Ti₃SnO₈ (Immm) by HSE06 → smallest HSE06 direct gap between the first and second conduction bands near the band edge (up to 5 eV) 0.18 eV
PbGeS₂ (Pmc2₁) by DD-RSH-CAM with spin-orbit coupling → calculated band gap E_g 1.1 eV
Sc₂PtSn (Fm-3m) by r²SCAN+rVV10 → calculated band gap E_g 0.0 eV
MgCoAl₄ (Cmcm), (112) facet by r2SCAN → E_vac − E_F 4.1 eV
Gd₂Mo₄O₁₅ (P-1) by r2SCAN → bulk modulus K 63 GPa
Sr₅InAl₅ (P-6m2) by r2SCAN → bulk modulus K 36 GPa
Ga3TeS3 (I-43m) by r2SCAN → ρ_calc 5.04 g/cc, signed distance to the hull of all other phases (positive above) 238 meV per atom, E_coh 3.29 eV/atom, density of states at the Fermi level 0.25 per eV per atom
olivine-type NaGdGeO₄ by r2SCAN → bulk modulus K 91 GPa
CdSiSb2 (I-42d), (110) surface by r²SCAN+rVV10 → surface energy γ 0.6 J/m2
Sb2Se2S (R-3m) by G0W0@r²SCAN (with r²SCAN's spin-orbit coupling added) → calculated min. direct gap (G0W0, incl. SOC) 0.25 eV, lowest direct bandgap relative to the fundamental bandgap (one-shot GW with spin-orbit interaction) 0.00 eV
Na₆PdPb₂ (R-3m), (0001) facet by r2SCAN → surface energy γ 0.3 J/m2
Ti₃GeO₈ (P2/m) by r2SCAN → ρ_calc 4.70 g/cc, signed distance to the hull of all other phases (positive above) 15 meV per atom, E_coh 6.32 eV/atom
MgPd₆Pb (P4/mmm) by r2SCAN → net spin moment 0.0 μ_B/atom
Hg₄SeS₃ (Pmn2₁) by HSE06 → calculated band gap E_g 0.3 eV
MnFe₂Ga₃ (Cmmm), (131) facet by r2SCAN → E_vac − E_F 4.6 eV
Cd₂OS (I-42d) by HSE06 → calculated minimum vertical gap between the valence and conduction bands 1.32 eV, calculated band gap including spin-orbit coupling 1.32 eV
BaCa₇Sn₄Se₁₆ (C2/m) by HSEsol → formation enthalpy -1.4 eV/atom
MgHgO2 (R-3m) by r²SCAN+rVV10 → net spin moment 0.0 μ_B/atom
YCrB₄ (Pbam), (211) facet by the study of adsorption in HSE06+D4 (starting from r²SCAN's structures) → ΔE_ads of O (HSE06-D4) -2.66 eV, ΔE_ads of S (HSE06-D4) -2.98 eV, E_ads(O) − E_ads(S) (HSE06+D4) 0.323 eV
GdHBrF (R-3m) by r²SCAN+rVV10 → largest site-resolved magnetic moment 6.85 Bohr magnetons, saturation magnetisation μ_0M_s 0.00 T, energy advantage of parallel spin alignment over the best alternative arrangement -3 meV per magnetic atom
CaMnO3 (Pnma) by r2SCAN → elongation ratio of the Wulff shape 1, weighted surface energy γ̄ (Wulff shape) 1.36 J/m2, energy of formation for a particle 5 nanometres in size -2.509 eV/atom
Na4MgSi2Se6 (C2) by r2SCAN → ρ_calc 3.52 g/cc, signed distance to the hull of all other phases (positive above) -14 meV per atom, E_coh 3.49 eV/atom [observed: density = 3.506 g/cm³ (monoclinic, from X-ray cell)]
Bi2Te2S (R-3m) by HSE06+D3 → calculated band gap E_g 0.4 eV [observed: band gap = 0.22 eV (polycrystal, from the Seebeck coefficient against temperature)]
Lu₁₅Bi₁₆ZrO₄₈ (R3) by r2SCAN → net spin moment 0.0 μ_B/atom